Benchmark for Sr2CoReO6 (I4/m)

Lattice constant a
- calculated, PBEsol: 5.5 Å
- calculated, PBE: 5.584 Å
- calculated, PBE+U: 5.631 Å
- lab: 5.566 Å (rock-salt-ordered double perovskite)
- lab: 5.563 Å (diffraction)

Volume
- calculated, PBE: 12.47 Å³/atom
- calculated, PET-OMat-S (machine-learned potential): 12.67 Å³/atom
- calculated, r2SCAN: 12.17 Å³/atom
- calculated, PBE+U: 12.68 Å³/atom
- calculated, PBEsol: 12.01 Å³/atom
- lab: 12.30 Å³/atom (diffraction)

Lattice constant c
- calculated, PBE: 8.011 Å
- calculated, PBE+U: 7.998 Å
- calculated, PBEsol: 7.939 Å
- lab: 7.951 Å (rock-salt-ordered double perovskite)